[MS2] RhNb3 (Fm-3m): energy of formation = -0.24 eV per atom
[MACE-MPA-0+D3(BJ) (machine-learned potential)] BiScCa2O6 (R-3): energy of formation = -2.68 eV per atom
[r2SCAN] AgNa2RbSO (Pmn21): energy of formation = -1.03 eV per atom
[LDA] AlPtRhMn (F-43m): energy of formation = -0.62 eV per atom
[PET-OMAD-S (machine-learned potential)] In4AgAu (P4/mmm): energy of formation = -0.13 eV per atom
[rMS-RPBEl] Pt2NiBa2 (P-3m1): energy of formation = -0.43 eV per atom
[LAK] In4Al2AsPSb4 (C2) (remark: doubtful: it includes the strain energy of another functional's geometry): energy of formation = -0.31 eV per atom
[rev-vdW-DF2] PtHfS2 (R-3m): energy of formation = -0.97 eV per atom
[PBEsol] PbSn2Ni3 (R32): energy of formation = -0.18 eV per atom
[r²SCAN+SOC] ordered ZnS0.4Se0.2Te0.4 (I-4m2) (remark: doubtful: it includes the strain energy of another functional's geometry): energy of formation = -0.74 eV per atom
[SG4] In4BAs5 (Imm2): energy of formation = 0.01 eV per atom
[mBEEF] TlCdAsSe (R3m): energy of formation = -0.30 eV per atom
[MACE-MPA-0 (machine-learned potential)] Zr3B4 (Immm): energy of formation = -0.82 eV per atom
[PBEsol] scheelite WCaO4: energy of formation = -2.70 eV per atom [measured: formation enthalpy -1645 kJ/mol (298 K, Barin's thermochemical tables)]
[LDA] Pd5Hf (Cmmm) (remark: doubtful: it includes the strain energy of another functional's geometry): energy of formation = -0.64 eV per atom
[HSE06] Ca2Cu4SeS3 (Cm): energy of formation = -1.10 eV per atom
[PET-OMat-S (machine-learned potential)] Zn2HgCaTe4 (I-4): energy of formation = -0.60 eV per atom
[PET-MAD-S 1.6 (machine-learned potential)] TiV2C2 (R-3m): energy of formation = -0.76 eV per atom
[LDA] Ti2N (R-3m): energy of formation = -1.58 eV per atom [measured: Ti2N (P42/mnm): formation enthalpy -397.4 kJ/mol (handbook value quoted as experimental)]
[OFR2] Ga2Al3PBi4 (R3m) (remark: doubtful: it includes the strain energy of another functional's geometry): energy of formation = -0.04 eV per atom
[LAK] CoCaNaH6 (F-43m): energy of formation = -0.47 eV per atom
[HSE06] In3AlN2As2 (C2): energy of formation = -0.23 eV per atom
[HSE06] AgCuS (P63/mmc): energy of formation = -0.16 eV per atom
[r2SCAN] Ga2Cd3 (P-3m1): energy of formation = 0.13 eV per atom
[LDA] ScCaCsF6 (P-6) (remark: doubtful: it includes the strain energy of another functional's geometry): energy of formation = -3.83 eV per atom
[PBEsol] Zn2CuPd (Fm-3m): energy of formation = -0.32 eV per atom
[optPBE-vdW] Pb7S3Se4 (R3m) (remark: doubtful: it includes the strain energy of another functional's geometry): energy of formation = -0.62 eV per atom
[PET-OMAD-S (machine-learned potential)] ordered Hf0.75Ti0.25N (I4/mmm): energy of formation = -1.93 eV per atom
[vdW-DF] La2Cu2GeZn (P-6m2) (remark: doubtful: it includes the strain energy of another functional's geometry): energy of formation = -0.43 eV per atom
[PET-OMAD-S (machine-learned potential)] Zn2InTi3 (P4/mmm): energy of formation = -0.22 eV per atom
[SevenNet-0 (machine-learned potential)] Ag2CaSiSe4 (I-42m): energy of formation = -0.70 eV per atom
[LDA] AuCuBa2O4 (P4/mmm) (remark: doubtful: it includes the strain energy of another functional's geometry): energy of formation = -1.92 eV per atom